{"formula": "SrPb2Te3", "sg": "P-3m1", "xc": "DFT (PBEsol)", "volume [Å³ per atom]": 34.5}
{"formula": "LaAl3", "sg": "Pm-3m", "xc": "DFT (r2SCAN)", "volume [Å³ per atom]": 21.9}
{"formula": "tetragonal SrCdO2", "sg": "P4/mmm", "xc": "MS-PBEl", "volume [Å³ per atom]": 16.4}
{"formula": "monoclinic Ba3Ca3SeS5", "sg": "Cm", "xc": "DFT (r2SCAN)", "volume [Å³ per atom]": 28.4}
{"formula": "cubic La4O", "sg": "Pm-3m", "case": "-1.6% (110) biaxial strain", "xc": "hybrid DFT (HSE06)", "volume [Å³ per atom]": 27.9}
{"formula": "monoclinic ordered Al0.5Ga0.5Se", "sg": "Cm", "xc": "HSE06+D3(BJ)", "volume [Å³ per atom]": 23.7}
{"formula": "cubic TiIrBi", "sg": "F-43m", "xc": "DFT (PBEsol)", "volume [Å³ per atom]": 20.2}
{"formula": "La2GeCN4F2", "sg": "C2/m", "xc": "DFT (PBEsol)", "volume [Å³ per atom]": 14.3}
{"formula": "V", "sg": "Im-3m", "experiment": "volume 13.86 Å³/atom (diffraction)", "xc": "DFT-LDA", "volume [Å³ per atom]": 12.5}
{"formula": "trigonal CsGeTlCl6", "sg": "P312", "xc": "DFT (PBEsol)", "volume [Å³ per atom]": 34.4}
{"formula": "GdSiO", "sg": "C2/m", "case": "+2% uniaxial strain along [11-20]", "xc": "MACE-MPA-0 (machine-learned potential)", "volume [Å³ per atom]": 17.9}
{"formula": "rhombohedral Ba3Cd3SbAs2H3", "sg": "R3", "xc": "TM", "volume [Å³ per atom]": 23.2}